## olivine Lu2ZnS4
DFT (r2SCAN) results
phononic thermal conductivity κph parallel to the crystallographic a axis at room temperature from the BTE at the r2SCAN level: 3.85 W m⁻¹ K⁻¹
κ_lat,b (300 K, BTE, r2SCAN): 5.19 W m⁻¹ K⁻¹
lattice thermal conductivity κL in the c direction at room temperature from the phonon BTE with the r2SCAN functional: 5.16 W m⁻¹ K⁻¹
phonon mean-free-path at a normalised accumulated thermal conductivity of 0.5 at room temperature (Peierls–Boltzmann equation, r²SCAN): 134.7 nm
isotopically pure average lattice thermal conductivity at room temperature (r2SCAN, BTE): 4.76 W m⁻¹ K⁻¹
relative weight of four-phonon processes in the scattering of heat-conducting phonons at room temperature (r2SCAN Boltzmann transport): 7.1 %

## chalcopyrite copper aluminium ditelluride
Boltzmann equation in r²SCAN results
relative coherence contribution to the lattice thermal conductivity at room temperature (BTE, r2SCAN): 1.13 %
ratio of maximum to minimum directional lattice thermal conductivity at room temperature from the Boltzmann transport equation with the r2SCAN functional: 1.01
lowest principal lattice thermal conductivity at room temperature from the phonon Boltzmann equation with r2SCAN force constants: 9.70 W m⁻¹ K⁻¹
mean phonon Γ/ω at room temperature (r2SCAN BTE): 1.03 %
average lattice thermal conductivity at room temperature (r2SCAN): 9.8 W m⁻¹ K⁻¹
experimental value: thermal conductivity 5.6 W/(m K) (300 K, less the electrons' part)

## monoclinic C1 Ta1 Ti3 (space group C2/m)
DFT (r2SCAN) results
modulus of rigidity (G): 61 GPa
Young's modulus: 162 GPa

## chalcopyrite cadmium silicon diarsenide
r²SCANh results
remark: without LO-TO splitting
ω_max(Γ): 394 cm^-1

## orthorhombic ytterbium dibromide (space group Pbcn)
fully quasi-harmonic phonons in HSE06 (with r²SCAN's k-mesh correction) results
average linear thermal expansion coefficient at room temperature (HSE06, full QHA): 17.2 10⁻⁶/K

## rhombohedral In2 S6 Ta3 (space group R32)
DFT (r2SCAN) results
crystallographic density Dx: 6.49 g/cm^3
decomposition energy (negative if stable): 0 meV/atom
cohesion energy: 5.29 eV atom⁻¹
electronic DOS g(EF): 0.24 per eV per atom

## tetragonal Ca6 Cd1 Mn1 O8 (space group P4/mmm)
r²SCAN+U results
formation energy per atom: -2.9 eV atom⁻¹

## Hf2IrGe (space group P21/m), (10-1) surface
DFT (r2SCAN) results
specific surface energy: 1.6 J m⁻²